Simulation summary

RbKMgH4 (I4mm, #107), neutral Rb on the K site, supercell size: 63 atoms, reference: pure elements by vdW-DF-cx (remark: doubtful: it includes the strain energy of another functional's geometry) -> defect formation enthalpy ΔHf -0.03 eV
ZrTiGe2Te2 (P4mm), Hf substituting for Zr, 1 in 4 by PBEsol -> a-axis length 3.787 Å, unit-cell parameter c 8.323 Å, average nearest-neighbor distance at the 9-coordinate dopant site 2.911 Å, change in average atomic volume -0.224 %
Sc2HfIr9 (P4/mmm), Pt substituting for Ir (site 1 of 4), 1 in 18 by vdW-DF2 -> density of states within about 0.4 eV of the Fermi energy 0.857 states/eV per atom
Hf2ZrSeTe5 (P3m1) by SOGGA -> density of states within about 0.4 eV of the Fermi energy 0.267 states/eV per atom
Ti3Ni (Cmcm), (001) facet, 6.1 Å film by HSE12s (remark: doubtful: it includes the strain energy of another functional's geometry) -> E_surf 2.28 J/m2
Ti2PBi (P6_3/mmc), H_i (q = 0), 32-atom cell by HSE06 -> density of states within about 0.4 eV of the Fermi energy 0.326 states/eV per atom
CaMg3Zn (P2_1/m), (010) facet, 6.4 Å film by HISS -> computed electronic band gap 0.00 eV
Ti10Ga6N (P-31m), Mn_Ti (site 1 of 3), 1 in 20 by HSE06 -> density of states within about 0.4 eV of the Fermi energy 0.566 states/eV per atom
Sr3Au2Sn2 (C2/m), (001) facet, 7.6 Å film by optB88-vdW -> density of states within about 0.2 eV of the Fermi energy 0.929 states/eV per atom
Heusler MnCo2Sn, Ni_Co, 1 in 16 by PBEsol (remark: doubtful: the average over energy may be far from the value at the Fermi level itself, and can even change the other way) -> spin polarisation in the vicinity of the Fermi level 33.29 %
MnRhCoSi (F-43m), (110) surface, 8.1 Å film by r²SCAN -> work function φ 4.64 eV
Sr2NbN3 (C2/c), Si_N (site 3 of 4), 1 in 12 by TASK -> computed occupied-unoccupied gap 0.628 eV
LiO (P-6m2), (11-20) surface, 4.7 Å film by PBEsol -> computed Eg^dir 1.843 eV; vs measured: bulk LiO (P63/mmc): optical gap = 3.0 eV (powder, 295 K, UV/Vis diffuse reflectance)
V2MoMn (F-43m), (110) facet, 4.2 Å film by HSE06 -> computed electronic band gap 0.00 eV
AgCuAl2 (P3m1), Ga substituting for Al (next to 3 Ag and 9 Al), 1 in 18 by HSE06 -> density of states within about 0.4 eV of the Fermi energy 0.244 states/eV per atom
Sc3Ni3LiZn2Al3 (Imm2) by r²SCAN -> average volume per atom 14.5 A^3/atom
Si (Ia-3), neutral Si vacancy, 32-atom cell, from the pure elements by r²SCAN (remark: doubtful: it includes the strain energy of another functional's geometry) -> defect formation enthalpy ΔHf 2.25 eV; vs measured: Si (Fd-3m): vacancy formation energy = 3.6 eV (error 0.5 eV)
In3Ga3P4As2 (Pmm2) by r²SCAN -> a-axis length 4.047 Å, lattice constant b 4.055 Å, unit-cell parameter c 17.35 Å
Ti3RhZn2 (P4mm), Vac_Ti (q = 0) (next to 9 Ti and 5 Zn), 24-atom cell by PBEsol -> density of states within about 0.4 eV of the Fermi energy 0.942 states/eV per atom
MnFeAl2 (Cmcm), neutral Al-on-Fe antisite, 32-atom cell by PBEsol -> displacement d_max of the most displaced host atom 0.170 Å
Y2Rh2Zn (Immm), (010) facet, 5.8 Å film by PBEsol -> work function φ 3.64 eV
Cs2NiPo2 (Immm), (100) facet, 7.9 Å film by HISS -> computed Eg^dir 0.879 eV
KScO2 (P6_3/mmc), S_O, 1 in 16 by HISS -> computed max. energy gap near EF 5.366 eV, computed occupied-unoccupied gap 5.366 eV
Hf2VC3 (I4/mmm) by HSE12s -> computed electronic band gap 0.00 eV